Simulation summary

HSE06@PBE run on lead tin oxide PbSnO2 (space group Pmma), 2D form, 1 layer thick finished: electron affinity = 1.9 eV
PBEsol run on iridium(III) selenide (space group Pbcn), (010) slab, 6.3-Å-thick slab finished: work function = 5.1 eV
PET-OMat-S (machine-learned potential) run on potassium copper hydride KCuH3 (space group I4/mcm), Ba substitutional on K, 1 of 8 replaced finished: substitution energy = -1.4 eV
PBEsol run on indium iron oxide InFeO3 (space group P63/mmc), neutral missing Fe atom, 30-atom host supercell, chemical potentials taken from the elemental phases finished: formation energy = 2.0 eV
PBEsol run on defect chalcopyrite cadmium thioaluminate (space group I-4), Au substitutional on Cd, 1 of 5 replaced finished: calculated widest gap near the Fermi level = 1.968 eV, calculated gap between filled and empty levels = 0.103 eV [observed: undoped CdAl2S4 (I-4): band gap 3.82 eV (single crystal, 295 K, transmittance and reflectance)]
PBEsol run on Pd-Ni compound PdNi5, film, in (100) orientation,, around 8 Å thick, {110} surface in the parent cubic setting, substitutional Mn on the outermost Ni sites finished: work function = 3.8 eV
LDA run on ZrSSe (space group P3m1), 2D form, N = 2 layers (remark: doubtful) finished: ionization potential = 5.9 eV
PBE run on FeB-type YNi, (001) slab, 8.2-Å-thick slab finished: mean distance to the nearest neighbour = 2.614 Å, distance between the film's outermost nuclei = 6.901 Å, shortest distance between two atoms = 2.442 Å
PBEsol run on C15b CaMgNi4, Ag substitutional on Mg, 1 of 4 replaced finished: substitution energy = 0.7 eV
HSE06@PBE run on defect stannite ZnIn2Se4 (space group I-42m) finished: calculated smallest direct gap = 1.679 eV [observed: ZnIn2Se4 (I-42m): band gap 1.82 eV (film, 293 K, optical absorption)]
r2SCAN run on Co3Ni2Si10 (space group C2/m), neutral Si vacancy (site 3 of 5), 45-atom cell, from the pure elements finished: formation energy = 1.6 eV
PBE run on HfTi3Si8 (space group C222) finished: density of states within about 0.4 eV of the Fermi level = 0.331 states/eV per atom
MACE-MPA-0 (machine-learned potential) run on yttrium scandium indium nitride YScInN3 (space group P3m1), neutral missing In atom (site 2 of 2), 36-atom host supercell, chemical potentials taken from the elemental phases finished: formation energy = 2.0 eV
r2SCAN+D3(BJ)-ATM run on ordered Mg0.2Zn0.8O (space group I4/mmm), (110) slab, 6.4-Å-thick slab finished: ionization potential = 5.1 eV
BLYP run on InSbSeTe2, 2D form (remark: doubtful) finished: ionization potential = 5.5 eV
r2SCAN+rVV10 run on PtNi3Al4 (space group P4/mmm), (110) surface, 10.2 Å film finished: density of states within about 0.2 eV of the Fermi level = 0.413 states/eV per atom
PBEsol run on ordered Si0.5Ge0.5 (space group Pmma), Al substitutional on Si, 1 of 16 replaced finished: substitution energy = 0.5 eV
PBEsol run on MgZnGaAl3O8 (space group R3m) finished: density = 4.490 g/cm³, mean distance to the nearest neighbour = 1.931 Å, lattice constant a = 5.754 Å, lattice constant c = 14.26 Å, mean distance from Zn to its 4 nearest neighbours = 1.957 Å, mean distance from Mg to its 4 nearest neighbours = 1.952 Å
PET-OMAD-S (machine-learned potential) run on K10Au2As3P (space group P3m1) finished: formation energy = -0.4 eV per atom
PBEsol run on titanium phosphide (space group P63/mmc), (11-20) slab, 3.5-Å-thick slab finished: mean distance to the nearest neighbour = 2.374 Å, distance between the film's outermost nuclei = 2.287 Å, shortest distance between two atoms = 2.373 Å
PBE run on SrN2 (space group I4/mmm), neutral Sr vacancy, 24-atom cell finished: density of states within about 0.4 eV of the Fermi level = 0.532 states/eV per atom
PBEsol run on Hg2Zn8SeS5Te4 (space group R3m) (remark: doubtful) finished: formation energy = -0.4 eV per atom
LAK run on gallium aluminum antimonide GaAl2Sb3 (space group P3m1), neutral missing Sb atom (next to 4 Al), 24-atom host supercell, chemical potentials taken from the elemental phases (remark: doubtful: it includes the strain energy of another functional's geometry) finished: formation energy = 3.7 eV
PBEsol run on In4PN3 (space group P-43m), neutral In-on-P antisite defect, 32 atoms/cell (remark: doubtful: the moment doesn't fit the electron count, so bands are partly filled on this k-mesh) finished: net spin moment of the cell = 2.962 μB, largest spin moment on one atom = 0.761 μB
PBEsol run on KLaIrO4 (space group I4mm), N substituting for O (next to 1 Ir), 25% N (remark: doubtful) finished: density of states within about 0.4 eV of the Fermi level = 0.759 states/eV per atom
rev-vdW-DF2 run on BN (space group Fmm2), sheet, 5 layers finished: electron affinity = 1.8 eV [observed: BN (cubic, F-43m): electron affinity -0.3 eV]
Stillinger-Weber (force field) run on W3Te4S2, 2D form (remark: doubtful: the cell and its end members may not have kept one structure) finished: energy of mixing from WTe2 and WS2 as such sheets = 50.62 meV/atom
PBEsol0 run on GaAl2PAs2 (space group Cm), neutral missing Al atom (next to 2 As and 2 P), 36 atoms/cell (remark: doubtful: the moment doesn't fit the electron count, so bands are partly filled on this k-mesh) finished: calculated widest gap near the Fermi level = 1.205 eV, calculated gap between filled and empty levels = 0.000 eV, net spin moment of the cell = 1.5 μB, largest spin moment on one atom = 0.265 μB
PBE run on Ta2Si (space group I4/mcm), neutral Si vacancy, 24-atom cell finished: mean outward shift of the defect site's first shell of neighbours = -0.065 Å, largest shift of a host atom = 0.072 Å
PBEsol run on scandium vanadium aluminum arsenide ScVAlAs (space group Pmn21) finished: volume = 16 Å³ per atom
LAK run on Pt (space group Fm-3m), Au substituting for Pt, 1 in 27 (remark: doubtful) finished: density of states within about 0.4 eV of the Fermi level = 1.469 states/eV per atom
PBE run on ordered Ge0.5Si0.5O2 (space group Cmmm), (100) slab, 9.2-Å-thick slab finished: mean distance to the nearest neighbour = 1.784 Å, distance between the film's outermost nuclei = 8.652 Å, shortest distance between two atoms = 1.708 Å